crystal & space group & system & functional & remark & result & lab value \\
\hline
SnPbGe$_2$Te$_6$ & P312, trigonal & -0.5% biaxial strain in the (0001) plane & r²SCAN+rVV10 & - & strain normal to the (0001) plane 0.179 % & - \\
Li2Ga2Se3S & C2 & - & SevenNet-0 (machine-learned potential) & - & energy of formation -0.94 eV per atom & - \\
Sr2PdAg & R3m & - & r2SCAN & - & lowest optical phonon at the zone centre (negative if imaginary) 65.02 cm⁻¹ & - \\
TiMnRhSi & F$\bar{4}$3m, cubic & - & MACE-MPA-0 (machine-learned potential) & - & shear modulus (Hill average) 118.8 GPa; Young's modulus (Hill average) 300.6 GPa; elastic constant C11 369.8 GPa; elastic constant C12 135.9 GPa; elastic constant C44 120.0 GPa; Poisson's ratio (Hill average) 0.266 & - \\
Y$_2$ScIn$_3$Se$_6$ & C2/m, monoclinic & - & r²SCAN+SOC & - & energy of mixing from ScInSe2 and YInSe2 in the R-3m structure 5.316 meV/atom & - \\
ordered Hf$_{0.5}$Ti$_{0.5}$Se$_2$ & Pmn2$_1$, orthorhombic & - & HSE06 & - & hole mass (harmonic mean over directions) 0.787 m_e & - \\
Ni2AgGe & P4/mmm & - & rVV10 & - & calculated band gap 0.00 eV & - \\
L12 ZrAl$_3$ & Pm$\bar{3}$m, cubic & at 6 GPa & EAM (force field) & - & volume 17.2 Å³ per atom & ZrAl3 (I4/mmm) at ambient pressure: volume 17.28 Å³/atom (diffraction) \\
ordered Al$_{0.5}$Ga$_{0.5}$Te & Cm, monoclinic & - & rVV10 & without LO-TO splitting & top optical phonon 357 cm⁻¹ & - \\
ZrGeO4 & Pmn21 & - & PBEsol & without LO-TO splitting & top optical phonon 785 cm⁻¹ & ZrGeO4 (I41/a): highest zone-centre phonon 802 cm⁻¹ (powder, Raman spectroscopy) \\
InMoO$_4$F & C2/m, monoclinic & +3% uniaxial strain along [001], other dimensions held & r2SCAN & - & static permittivity 5.9 & - \\
BeCdGe$_2$P$_4$ & I$\bar{4}$, tetragonal & - & r2SCAN & - & hole mass (harmonic mean over directions) 0.247 m_e; shear modulus (Hill average) 51.57 GPa; Young's modulus (Hill average) 127.9 GPa; highest zone-centre vibration of the computed cell 518.0 cm⁻¹; energy of mixing from CdGeP2 and BeGeP2 in the I-42d structure 43.79 meV/atom; Poisson's ratio (Hill average) 0.240 & - \\
LaYZnGa & Imm2, orthorhombic & - & r2SCAN & - & volume 24.8 Å³ per atom & - \\
NbAl5 & P6322 & - & r2SCAN & - & density of states within about 0.4 eV of the Fermi level 0.530 states/eV per atom & - \\
Pd$_3$FeCu$_2$ & P4/mmm, tetragonal & - & HSEsol & - & volume 13.2 Å³ per atom & - \\
Sc$_2$NiZnSi$_2$ & Pmm2, orthorhombic & - & PBEsol+DMFT & - & largest lasting moment of a d shell in the paramagnet 0.040 μB; largest instantaneous moment of a d shell 0.986 μB; mass enhancement of the quasiparticles 1.056 & - \\
NbCoGa$_2$ & P4/mmm, tetragonal & -2% uniaxial strain along [100] & r²SCAN+rVV10 & - & density of states within about 0.2 eV of the Fermi level 0.404 states/eV per atom; mean Fermi velocity 4.892 10⁵ m/s; spin polarisation near the Fermi level -0.86 %; largest spin moment on one atom 0.794 μB & - \\
HfPdCu$_4$ & F$\bar{4}$3m, cubic & - & PBEsol & - & energy of formation -0.34 eV per atom & - \\
ordered Mg$_{0.5}$Hg$_{0.5}$S & P$\bar{4}$m2, tetragonal & - & PBEsol & - & longitudinal speed of sound in a polycrystal 4.007 km/s; transverse speed of sound in a polycrystal 1.819 km/s; elastic Debye temperature 212.2 K & - \\
MgAs$_2$ & I4$_1$22, tetragonal & - & SevenNet-0 (machine-learned potential) & without LO-TO splitting & top optical phonon 248 cm⁻¹ & - \\
EuNiGe3 & I4mm & - & PBEsol & - & net moment 1.35 μB per atom & saturation moment per atom 1.4 μB (BaNiSn3-type tetragonal, single crystal, in a saturating field, 1.8 K, single-crystal magnetisation) \\
La$_2$CuNi$_2$ & Immm, orthorhombic & - & PBEsol & without LO-TO splitting & top optical phonon 205 cm⁻¹ & - \\
BaSbAuTe$_3$ & P2$_1$/m, monoclinic & - & PBEsol & - & elastic Debye temperature 165.4 K & - \\
Pd$_2$Cu$_3$ & C2/m, monoclinic & - & EAM (force field) & without LO-TO splitting & top optical phonon 219 cm⁻¹ & - \\
Ag$_2$PbCl$_4$ & C2/m, monoclinic & - & LAK & - & calculated smallest direct gap 3.383 eV & - \\
B$_3$As$_2$Sb & I$\bar{4}$m2, tetragonal & +1% biaxial strain in the (001) plane & PBEsol on HSE06 bands + SOC & - & electron mobility at 300 K (mean over directions) 1434 cm²/(V s); electron mobility at 300 K (in the strained plane, on average) 2022 cm²/(V s); electron mobility at 300 K (normal to the strained plane) 256.8 cm²/(V s); hole mobility at 300 K (mean over directions) 2357 cm²/(V s); hole mobility at 300 K (in the strained plane, on average) 2322 cm²/(V s); hole mobility at 300 K (normal to the strained plane) 2428 cm²/(V s) & - \\
Nb2AsP & Imm2 & - & PBEsol & - & bulk modulus 189 GPa & - \\
Ga2Al2As3P & R3m & - & PBEsol & - & volume 22.1 Å³ per atom & - \\
Ti$_4$CuHg$_3$ & I4/mmm, tetragonal & - & HSE06 & - & energy of formation -0.11 eV per atom & - \\
BaAu$_2$SiSe$_2$Te$_2$ & C2, monoclinic & - & r2SCAN & - & volume 30.9 Å³ per atom & - \\
CoAsS$_4$ & C2/m, monoclinic & - & rev-vdW-DF2 & doubtful: it includes the strain energy of another functional's geometry & energy of formation -0.35 eV per atom & - \\
Ti$_6$Ru$_2$CoNiCu$_2$ & I4mm, tetragonal & - & SCAN & - & calculated band gap 0.00 eV & - \\